Calculations on orthorhombic OsB2 in Pmmn with SCAN yield a second-order elastic constant C33 of 793 GPa, a second-order elastic constant C44 of 181 GPa and a second-order elastic constant C66 of 211 GPa.
Calculations on AlCl₃ in C2/m with revPBE+D3 yield a ΔHf of -1.65 eV per atom. In the lab, AlCl3 (C2/m) shows a formation enthalpy of -705.5 kJ/mol (298 K, Kubaschewski thermochemical tables).
Calculations on bixbyite In₂O₃ in Ia3̄ with HSEsol yield a clamped-ion dielectric permittivity ε(∞) of 4.02. In experiments on it, the electronic permittivity is 4.5.
Calculations on AlB2-type B₂Zr with PET-OMat (a learned potential that was trained on PBE), at its own relaxed structure and not DFT's yield a ΔHf of -0.99 eV per atom. Measurements on it find a formation enthalpy of -322.6 kJ/mol (single crystal, 298.15 K, recommended value).
With HSE06+D3, we obtain for dimorphite (As₄S₃) in Pnma a shear modulus (isotropic average) of 8.35 GPa, a polycrystalline elastic modulus E of 20.7 GPa, a Poisson coefficient ν in the isotropic approximation of 0.242, a second-order elastic constant C11 of 24.1 GPa, a second-order elastic constant C12 of 9.2 GPa and a second-order elastic constant C13 of 8.4 GPa.
With mBJ, we obtain for Na3WO4Cl in P4/nmm (on the r2SCAN structure) a computed band gap of 6.24 eV.
With r2SCAN0, we obtain for lawrencite (Cl₂Fe) a mean atomic volume of 22.8 Å³ per atom. In experiments on it, the volume is 21.91 Å³/atom (diffraction).
With rev-vdW-DF2, we obtain for B₂CNi₂Y in I4/mmm a mean atomic volume of 10.8 Å³ per atom.